compound	space group	method	bulk modulus B [GPa]	lab value
Ni2V4O9	P-1	r²SCAN+U	203	-
Au<sub>2</sub>BaGa<sub>2</sub>	Pnma, orthorhombic	r²SCAN	61	-
CdPdZr4	P4/mmm	r²SCAN	110	-
RbS<sub>8</sub>Zr<sub>4</sub>	R-3m, rhombohedral	r²SCAN	24	-
Rh<sub>2</sub>Te<sub>13</sub>Zr<sub>4</sub>	C2/m, monoclinic	r²SCAN+rVV10	28	-
monoclinic O<sub>2</sub>Zr	-	r²SCAN+U	189	bulk modulus = 187 GPa (single crystal, average of single-crystal elastic constants from Brillouin scattering)
OTeZr	P4/nmm, tetragonal	r²SCAN+D4	51	-
AgLa<sub>4</sub>Te<sub>3</sub>	P2/c, monoclinic	r²SCAN+rVV10	57	-